When ordered Hf0.5Zr0.5 (P-6m2) ((0001) in-plane biaxial strain of -3%) is calculated with PET-OMAD-S (machine-learned potential), the strain energy is 19.10 meV/atom and the average in-plane normal stress (+ tensile, − compressive) is -4.600 GPa.
When ordered Cd0.625Zn0.375Te (Cm) is calculated with PBE+D3(BJ), the hole effective mass (harmonic mean over directions) is 0.162 m0.
We ran PBE+D3(BJ) on HfSSe (P3m1) (-3% biaxial strain in the (0001) plane) and found that its cell volume per atom is 21.7 Å^3/atom.
When ordered CdS0.8Se0.2 (Cm) is calculated with PET-OMat-S (machine-learned potential), the formation energy is -0.64 eV per atom.
We ran r2SCAN meta-GGA on beta-TaNO (P2_1/c) (remark: doubtful) and found that its hole effective mass (harmonic mean over directions) is 1.228 m0.
We ran PBEsol+U on CdZnSSe (P3m1) ((0001) in-plane biaxial strain of +1%) and found that its cell volume per atom is 23.6 Å^3/atom.
When GaAlBN3 (P63mc) is calculated with PBE+D3(BJ), the unit-cell parameter a is 2.998 Å, the lattice parameter c is 20.61 Å, the density is 3.094 g/cm^3 and the average nearest-neighbor distance is 1.732 Å.
We ran GGA-PBE on HfSi3O8 (P2) ((001) in-plane biaxial strain of -0.75%) and found that its unit-cell parameter a is 4.368 Å, its b-axis length is 5.109 Å, its lattice parameter c is 4.766 Å, its density is 6.118 g/cm^3, its average nearest-neighbor distance is 1.787 Å and its shortest O–X distance (X in the first shell) is 1.717 Å.
We ran GGA-PBEsol on NaLaZr2O6 (P4/mmm) (in the NaLaTi2O6 lattice) (remark: doubtful) and found that its hole effective mass (harmonic mean over directions) is 0.647 m0.
When LiNbO3-type magnesium titanium trioxide is calculated with rigid-ion Morse (force field), the second-order elastic constant C44 is 98.02 GPa, the Poisson's ratio νH in the Hill approximation is 0.274, the longitudinal acoustic velocity (polycrystalline average) is 9.267 km s⁻¹, the vt (polycrystal) is 5.171 km s⁻¹ and the Debye temperature ΘD from the average sound velocity is 788.2 K. Experiment gives MgTiO3 (R-3) a Debye temperature of 687 K (from elastic constants, from the density and sound velocities measured by Liebermann). Experiment gives MgTiO3 (ilmenite structure, R-3) a longitudinal speed of sound of 8.38 km/s (polycrystal) and a transverse speed of sound of 4.49 km/s (polycrystal).
We ran PET-OMat-S (machine-learned potential) on TiW5N6 (C2/m) (remark: without LO-TO splitting) and found that its highest optical phonon frequency at Γ is 672 1/cm.
We ran GGA-PBEsol on Zn2SSe (P3m1) (+2.25% biaxial strain in the (0001) plane) and found that its hole effective mass (harmonic mean over directions) is 0.319 m0, its strain energy is 8.224 meV/atom and its average in-plane normal stress (+ tensile, − compressive) is 2.996 GPa.
We ran GFN1-xTB (tight binding) on 4H-metallic silver (P6_3/mmc) and found that its cell volume per atom is 18.9 Å^3/atom. Experimentally, it has a volume of 18.04 Å³/atom (diffraction).
We ran rev-vdW-DF2 on Ta2TiC3 (P-3m1) (-3.6% uniaxial strain along [0001], other dimensions held) and found that its electronic DOS in a window of about ±0.2 eV centered on the Fermi energy is 0.307 states/eV per atom.
We ran GGA-PBEsol on ordered Zr0.5Ti0.5Si (P2_1/m) ((100) in-plane biaxial strain of +2%) and found that its cell volume per atom is 16.4 Å^3/atom.
We ran GGA-PBE on B11 TiAg (P4/nmm) and found that its density is 7.499 g/cm^3, its average nearest-neighbor distance is 2.798 Å, its unit-cell parameter a is 3.263 Å, its lattice parameter c is 6.478 Å and its average distance from the Ag site to its 9 nearest neighbors is 2.871 Å. Experiment gives it a = 4.11 Å (tP4).